ZrHfGeN (R3m, #160) by GGA-PBEsol => density of states within about 0.2 eV of the Fermi energy 0.413 states/eV per atom, avg. Fermi velocity v_F 6.063 10⁵ m/s
HfSiC₂ (P6₃mc, #186) by SCAN => theoretical direct gap E_g,dir 1.397 eV
Cd₂SeTe (R3m, #160) by SevenNet-l3i5 (machine-learned potential) => arithmetic mean of the Voigt and Reuss shear moduli 12.58 GPa, Young's modulus (Voigt–Reuss–Hill average) 33.88 GPa, total-energy difference E − E_P3m1 -5.41 meV per atom, Poisson's ratio from the Hill-averaged bulk and shear moduli 0.347, longitudinal sound velocity v_l (polycrystalline) 3.150 km/s, polycrystalline transverse sound velocity 1.525 km/s
PtIn2 (Fm-3m), -2% biaxial strain in the (001) plane by GGA-PBEsol => average volume per atom 21.3 Å3/atom; vs experiment: unstrained PtIn2 (Fm-3m): volume 21.48 Å³/atom (diffraction)
HfZr₃O₈ (P4̄m2, #115), +3% biaxial strain parallel to (001) by GGA-PBEsol => strain energy 33.19 meV per atom, half-trace of the in-plane stress tensor (compression negative) 15.74 GPa
Y3CF5 (P-62m) by r2SCAN meta-GGA => theoretical direct gap E_g,dir 1.638 eV
GaAl₂B₂N₅ (R3m, #160) by optB88-vdW => direction-averaged hole mass m_h (harmonic mean) 0.664 m_0
rhombohedral CsGeBr3 (R3m), +2.25% shear strain between [0001] and [11-20] by DFT-LDA (remark: doubtful: the result may have an error that comes from the set-up or the analysis) => CBM effective mass 0.13 m_0
Ba₂ZrTiO₆ (P4/mmm, #123), uniaxially strained by +2% along [001] by r2SCAN meta-GGA (remark: doubtful) => CBM effective mass 0.74 m_0
W₃MoO₁₂ (P4/mmm, #123) by DFT-LDA => lowest optical phonon frequency at Γ (imaginary shown as negative) -385.2 1/cm
Ge₃S₂Se (P3̄m1, #164) by AM05 => arithmetic mean of the Voigt and Reuss shear moduli 48.69 GPa, Young's modulus (Voigt–Reuss–Hill average) 116.8 GPa, elastic stiffness coefficient c11 129.1 GPa, elastic stiffness coefficient c12 27.18 GPa, elastic stiffness coefficient c13 41.55 GPa, elastic stiffness coefficient c33 105.3 GPa
Pb₂HfTiO₆ (P4/mmm, #123) by GGA-PBE => theoretical direct gap E_g,dir 1.746 eV
AgCo (P3m1, #156) by GGA-PBEsol => net magnetization 0.83 Bohr magnetons per atom
anatase-type stannic oxide by r2SCAN meta-GGA (remark: doubtful: it includes the strain energy of another functional's geometry) => total-energy difference E − E_Pa3̄ -10.31 meV per atom
TiS₂ (titanium(IV) sulfide) (P3̄m1, #164), +1.5% biaxial strain parallel to (0001) by r2SCAN+rVV10 => average volume per atom 19.7 Å3/atom; vs experiment: unstrained TiS2 (P-3m1): volume 18.96 Å³/atom (diffraction)
LiTaO3 (P4/mbm) by GGA-PBEsol => total-energy difference E − E_Pnma -11.35 meV per atom
lithiophilite (LMP), uniaxially strained by +3% along [001] by GGA-PBEsol (remark: not the ground state) => cell length a 10.29 Å, length of lattice vector b 6.051 Å, c 4.861 Å, density 3.441 g/cm3, mean nearest-neighbour distance 1.714 Å, d_min(O–first shell) 1.537 Å; vs experiment: LiMnPO4 (Pnma): a = 10.46, b = 6.1, c = 4.744 Å (diffraction, on the paper's own axes); unstrained LiMnPO4 (lithiophilite, Pnma): density 3.34 g/cm³ (printed as specific gravity)
Cd₂Mg₂S₃Te (Pmmm, #47), pressurized to 8 GPa by r2SCAN meta-GGA => cell length a 3.788 Å, length of lattice vector b 5.396 Å, c 7.613 Å, density 5.305 g/cm3, mean nearest-neighbour distance 2.626 Å, d_min(Cd–first shell) 2.566 Å
In3GaP3As (R3m), +1% biaxial strain in the (0001) plane by GFN1-xTB (tight binding) => average volume per atom 25.9 Å3/atom
YAlAs₂ (P4/mmm, #123) by GGA-PBEsol => elastic stiffness coefficient c33 157.6 GPa, elastic stiffness coefficient c44 20.17 GPa, Poisson's ratio from the Hill-averaged bulk and shear moduli 0.285, longitudinal sound velocity v_l (polycrystalline) 5.073 km/s, polycrystalline transverse sound velocity 2.781 km/s, Debye temperature from elastic constants 330.6 K
SnSi₄C₅ (P3m1, #156) by PET-MAD-S 1.6 (machine-learned potential) => average volume per atom 11.5 Å3/atom
Cu₄SnBi₁₀ (R3m, #160) by LAK (remark: doubtful: it includes the strain energy of another functional's geometry) => E_form 0.27 eV/atom
2H-silicon carbide (P6₃mc, #186), starting from the wurtzite structure by GGA-PBEsol => total-energy difference E − E_P3m1 2.97 meV per atom
Ni₃Au (Imm2, #44), +1% biaxial strain parallel to (010) by MACE-MPA-0 (machine-learned potential) => strain energy 2.504 meV per atom, half-trace of the in-plane stress tensor (compression negative) 3.058 GPa